Simulation summary

WSSe [Cm] by LDA -> calculated smallest direct gap 1.661 eV [measured: WSSe (alloy, P63/mmc): optical gap = 1.77 eV (1 layer, micro-photoluminescence peak)]
InAs, slab model of the (110) surface, around 9 angstroms thick, outermost arsenic swapped out for nitrogen by HSE06@PBE (remark: doubtful: the gap is so narrow that the bands may be crossed or inverted) -> calculated smallest direct gap 0.016 eV
wurtzite InP by r2SCAN -> calculated smallest direct gap 1.108 eV [measured: InP (P63mc): band gap = 1.42 eV (nanostructure, 300 K, photoluminescence)]
InAlPAs [R3m], (11-20) surface, 4.1 Å film by RPBE -> calculated smallest direct gap 2.117 eV
Ga2InN3(100) surface [Cmc21], thickness t = 15.0 Å by HSE06@PBE -> calculated smallest direct gap 2.091 eV
Li2GeO3(100) surface [Cmc21], thickness t = 9.7 Å by HSE06@PBE -> calculated smallest direct gap 5.670 eV [measured: bulk Li2GeO3 (Cmc21): optical gap = 6.0 eV]
3C-SiC [F-43m], (110) surface, 14.0 Å film, hydrogen-capped by HSE06@PBE -> calculated smallest direct gap 2.681 eV [measured: bulk SiC (cubic, F-43m): smallest direct gap = 6.0 eV (300 K)]
Y3C2Br(11-20) surface [P-3m1], thickness t = 7.2 Å by HSE06@PBE -> calculated smallest direct gap 1.118 eV
SnGeO4(001) surface [P2/c], thickness t = 10.1 Å by PBE+D3(BJ) -> calculated smallest direct gap 0.733 eV
BaClBr(100) surface [P4/nmm], thickness t = 4.9 Å by PBE0@PBE -> calculated smallest direct gap 7.238 eV
SnGeSSe(11-20) surface [R3m], thickness t = 4.0 Å by PBE -> calculated smallest direct gap 1.529 eV
I-WCu2S4 [I-42m], freestanding sheet, 2 monolayers by HSE03 -> calculated smallest direct gap 2.687 eV
rock-salt BaS [Fm-3m], (110) surface, 13.7 Å film by PBE0@PBE -> calculated smallest direct gap 3.644 eV [measured: bulk BaS (NaCl type, Fm-3m): smallest direct gap = 3.94 eV (single crystal, 2 K, direct gap at X point)]
NaNO2(110) surface [Imm2], thickness t = 11.9 Å by PBEsol -> calculated smallest direct gap 2.478 eV [measured: bulk NaNO2 (Imm2): optical gap = 3.14 eV (293.15 K, optical absorption edge)]
Sb2SeTe2 [R3m], freestanding sheet, 1 monolayer by HSEsol -> calculated smallest direct gap 1.155 eV [measured: bulk Sb2SeTe2 (R-3m): band gap = 0.34 eV (296 K, optical transmission)]
alpha-cristobalite SiO2(001) surface [P41212], thickness t = 5.3 Å by HSE06@PBE -> calculated smallest direct gap 5.268 eV [measured: bulk SiO2 (P42/mnm): optical gap = 8.75 eV (single crystal, 290 K, optical absorption threshold)]